First-principles data

Formula; Symmetry; System; Functional; Remark; Result; experimental value
Ba2Cu2O3 (barium copper oxide); C2/m; (100) slab, 12.9 Å film; rVV10; -; theoretical smallest direct gap 1.807 eV; -
YNbIr2Sb2; Pmn21; -; HSE06; -; "theoretical smallest direct gap 1.723 eV; hole mass (harmonic mean over directions) 0.501 m_e"; -
MgCuP (magnesium copper phosphide); P6_3mc; -; HSE06; -; theoretical smallest direct gap 1.254 eV; -
SiSe2; P-4m2; -; HSE06+D3; -; "theoretical smallest direct gap 2.035 eV; hole mass (harmonic mean over directions) 0.699 m_e"; -
SiGe; Pmma; -; r2SCAN; -; theoretical smallest direct gap 0.691 eV; -
KCuTe (potassium copper telluride); -; (11-20) slab, about 11 Å thick (on the ordered crystal's own axes), with Rb for the outermost K; LDA; -; theoretical smallest direct gap 1.556 eV; -
(100)-oriented In5AsSb4 surface; I-4; 20.3 Å film; r2SCAN; -; theoretical smallest direct gap 0.703 eV; -
Ge3S2I2; C2/m; 2D sheet, 2 layers; HSE06; -; theoretical smallest direct gap 1.552 eV; -
SnZrS3 (tin zirconium sulfide); Pnma; (010) slab, 3.7 Å film; SG4; -; theoretical smallest direct gap 2.069 eV; bulk SnZrS3 (Pnma): band gap = 1.16 eV (powder, optical measurement)
RbAg2Cl3 (rubidium silver chloride); Immm; (100) slab, 8.5 Å film; HSEsol; -; theoretical smallest direct gap 3.796 eV; -
β-PbO2; P42/mnm; (100) surface, 10.0 Å film; HSE06; -; theoretical smallest direct gap 1.402 eV; -
HgGa2Se2; -; (010) film, about 9 Å thick ({11-20} on the underlying hexagonal axes), with Te for the outermost Se; PBEsol; -; theoretical smallest direct gap 0.540 eV; -
(100)-oriented Ag2GeO3 surface; Cmc2_1; 9.7 Å film; HSE06; -; theoretical smallest direct gap 2.143 eV; -
(010)-oriented YHOS surface; P2_1/m; 9.7 Å film; HSE06; -; theoretical smallest direct gap 4.058 eV; -
(010)-oriented BaCaCdAsBi surface; Cmc2_1; 9.3 Å film; HSE06; -; theoretical smallest direct gap 0.474 eV; -
(010)-oriented SrSbO2Cl surface; P2_1/m; 6.2 Å film; HSE06; -; theoretical smallest direct gap 4.549 eV; -
InAl3P2Sb2; R3m; (11-20) surface, 4.2 Å film; PBEsol; -; theoretical smallest direct gap 1.774 eV; -
Y2ScN3; Immm; (010) surface, 4.8 Å film; HSE06; -; theoretical smallest direct gap 1.575 eV; -
Sr3Al2O6 (strontium aluminum oxide); I4/mmm; (101) slab, 3.7 Å film; HSE06; -; theoretical smallest direct gap 4.231 eV; bulk Sr3Al2O6 (Pa-3): band gap = 6.3 eV
(110)-oriented half-Heusler TiNiGe surface; F-43m; 9.9 Å film; HSE06; -; theoretical smallest direct gap 0.569 eV; -
(010)-oriented PtGeTe surface; Pca2_1; 12.6 Å film; HSE03; doubtful: the gap is so narrow that the bands may be crossed or inverted; theoretical smallest direct gap 0.625 eV; -
PbSnS2 (lead tin sulfide); Pmmn; (100) slab, 4.1 Å film; r2SCAN; -; theoretical smallest direct gap 1.913 eV; -
(110)-oriented KIn2ClBr2 surface; I4/mmm; 12.9 Å film; HSE06; -; theoretical smallest direct gap 2.938 eV; -
CoAsO4; C2/m; sheet, 2 layers; TASK; -; theoretical smallest direct gap 1.919 eV; -
RaSrCdSb2 (radium strontium cadmium antimonide); Cmc2_1; (110) slab, 9.4 Å film; HSE06; -; theoretical smallest direct gap 1.274 eV; -
ZrTiI4 (zirconium titanium iodide); Cm; -; HSE12; -; theoretical smallest direct gap 0.483 eV; -
CaPS3; R-3; sheet, 2 layers; HSE06+D3; -; theoretical smallest direct gap 3.984 eV; -
Cs2PdTeO6; P-3m1; (11-20) surface, 9.6 Å film; HSE12s; -; theoretical smallest direct gap 3.638 eV; -
BiSbSe3; Pmn21; sheet, 1 layer; HSE06+D3(BJ); -; theoretical smallest direct gap 1.502 eV; -
(100)-oriented Y2NBi surface; P4/nmm; 9.0 Å film; HSEsol; -; theoretical smallest direct gap 0.687 eV; -
In5PAs3Sb; Imm2; -; HSEsol; -; theoretical smallest direct gap 0.208 eV; -
GaAs (gallium arsenide); P4_2/mnm; (100) slab, 10.4 Å film; HSE06; -; theoretical smallest direct gap 1.694 eV; bulk GaAs (zincblende, F-43m): band gap = 1.42 eV (300 K, spectroscopic ellipsometry)